First-principles data

We ran rVV10 on Se substituting for S (site 1 of 4) in WMo3S8 (P-6m2) (1 in 24) and found that its energy of substitution is 0.67 eV.
We ran AM05 on the (100) face of orthorhombic CSi (Ama2, No. 40) (7.2 Å thick film) and found that its vacuum work function is 4.50 eV. When CSi (phase not stated) is measured, the work function is 3.5 eV (effective Richardson value, thermionic emission).
When the (11-20) face of rhombohedral ordered AlP0.4As0.6 (R3m, No. 160) (8.0 Å thick film) is calculated with AM05 (remark: doubtful: it includes the strain energy of another functional's geometry), the specific surface energy is 0.81 J/m².
We ran r2SCAN on a (100) slab of Al2Cu (approx. thickness 9 Å, Co instead of the outermost Al) (remark: doubtful) and found that its spin polarization near EF is -36.84 %.
When orthorhombic LaNbOPb2S5 (Pmm2, No. 25) is calculated with PBE, the electron band mass is 0.39 mₑ.
We ran PBE on As substituting for Si in Si (Ia-3) (1.56% As) and found that its computed HOMO-LUMO energy gap ΔEHL is 0.000 eV.
When neutral V_Sr (12-fold site) in tetragonal Ba3BiGaO2Sr3 (P-4m2, No. 115) (supercell size: 30 atoms, reference: pure elements) is calculated with PBE, the E_form is 0.31 eV.
When neutral Li_i in cubic Cl6CsRbZr (F-43m, No. 216) (36-atom simulation cell) is calculated with PBE, the greatest distance moved by any host atom is 0.107 angstrom.
We ran HSE06 on the (100) face of tetragonal ordered Zr0.5Ti0.5O2 (I-4m2, No. 119) (5.8 Å thick film) and found that its computed band gap Eg is 4.23 eV. Experimentally, bulk Zr0.5Ti0.5O2 (alloy, Pbcn) has a band gap of 3.65 eV (diffuse reflectance at room temperature).
We ran PBEsol on tetragonal InN3ScY (I4mm, No. 107) and found that its V/N is 12.8 Å^3/atom.
We ran LDA on the (001) face of wolframite-type O4ScTa (P2/c, No. 13) (7.6 Å thick film) and found that its electron affinity χ is 3.88 eV.
When the (110) face of B2 CuPd (Pm-3m, No. 221) (8.5 Å thick film) is calculated with LDA, the vacuum work function is 5.36 eV.
When a (111) slab of Au (with a thickness of about 12 Å) is calculated with PBEsol (remark: doubtful), the average nearest-neighbor distance is 2.889 angstrom and the z_max − z_min of the atomic positions is 9.433 angstrom.
When the (100) face of orthorhombic AlF5Fe (Immm, No. 71) (9.0 Å thick film) is calculated with PBEsol, the specific surface energy is 0.71 J/m².
When tetragonal GeHfO8SiZr (I-4m2, No. 119) is calculated with LDA (remark: doubtful), the electron band mass is 1.85 mₑ.
We ran PBEsol on B2 W0.5Mo0.5 and found that its a-axis lattice constant is 3.143 angstrom, its density is 14.97 g/cm^3, its average nearest-neighbor distance is 2.722 angstrom and its closest atom–atom distance is 2.722 angstrom.
We ran r2SCAN on neutral Mg_Pd in CsCl-type MgPd (32-atom simulation cell) and found that its DOS within ~0.4 eV of EF is 0.349 states/eV per atom.
We ran vdW-DF on the (10-10) face of lonsdaleite (C) (hydrogen-terminated film, 8.7 Å thick) (remark: doubtful: it includes the strain energy of another functional's geometry) and found that its surface energy referenced to the bulk and molecular H2 is -0.436 J/m².
When the (10-11) surface of trigonal Te (P3221) (14.8 Å film) is calculated with PBE, the vacuum work function is 4.55 eV. When Te (A8, P3121) is measured, the work function is 4.73 eV (thermionic).
We ran PBEsol on the (11-20) face of trigonal AlN3ScY (P3m1, No. 156) (4.8 Å thick film) and found that its computed band gap Eg is 0.62 eV.
We ran LAK on rhombohedral Co2NiV (R-3m, No. 166) (remark: doubtful) and found that its DOS within ~0.4 eV of EF is 0.603 states/eV per atom, its spin polarization near EF is -44.10 % and its highest spin moment of any atom is 1.388 μB.
When N_O in trigonal COSnSr (P3m1, No. 156) (1 out of 9) is calculated with PBEsol, the total spin magnetic moment of the cell is 1.001 μB and the highest spin moment of any atom is 0.090 μB.
We ran SevenNet-l3i5 (machine-learned potential) on tetragonal NiRuSi4 (P4/mmm, No. 123) (remark: doubtful: it relaxed to a cell whose proportions differ from the given one's by over 8%) and found that its C44 is 49.71 GPa, its polycrystalline Poisson's ratio ν (Hill average) is 0.423, its speed of sound (longitudinal, polycrystalline) is 6.101 km s⁻¹, its polycrystalline transverse sound velocity is 2.227 km s⁻¹ and its θD^el is 310.9 K.
When O_N (site 1 of 4) in rhombohedral N7Sc5Y2 (R-3m, No. 166) (14.3% O doping) is calculated with r2SCAN, the a-axis lattice constant is 3.262 angstrom, the c is 55.97 angstrom, the average distance from the dopant site to its 6 nearest neighbors is 2.369 angstrom and the relative change in mean atomic volume is -0.681 %.
When Si_Ga (site 1 of 3) in monoclinic ordered In0.5Ga1.5O3 (Cm, No. 8) (16.7% Si doping) is calculated with PBEsol, the a-axis lattice constant is 11.66 angstrom, the unit-cell parameter b is 3.111 angstrom, the c is 6.720 angstrom, the average distance from the dopant site to its 6 nearest neighbors is 1.832 angstrom and the relative change in mean atomic volume is -1.256 %.
We ran PBE on Na_Ca in infinite-layer CaCuO2 (1 out of 8) and found that its DOS within ~0.4 eV of EF is 0.239 states/eV per atom.
We ran PBE+D3 on a neutral As vacancy (site 1 of 4) in Ga5BAs6 (Pmm2) (24-atom cell, from the pure elements) (remark: doubtful: it includes the strain energy of another functional's geometry) and found that its E_form is 3.24 eV.
We ran PBEsol on monoclinic Nb2O10TaV (Pm, No. 6) and found that its ΔEf is -2.56 eV atom⁻¹.
When the (10-10) surface of BaCa2F6 (P-3m1) (7.0 Å film) is calculated with PBEsol, the specific surface energy is 0.53 J/m².
When neutral V_O (next to 6 Mg) in monoclinic Mg5O6Zn (C2/m, No. 12) (supercell size: 24 atoms, reference: pure elements) is calculated with PBE, the E_form is 6.66 eV.
When the (11-20) face of rhombohedral MgS2 (R-3m, No. 166) (5.9 Å thick film) is calculated with PBEsol, the electron affinity χ is 3.77 eV.
When the (010) face of triclinic Al4AsGaSb4 (P1, No. 1) (6.5 Å thick film) is calculated with r2SCAN, the electron affinity χ is 4.83 eV.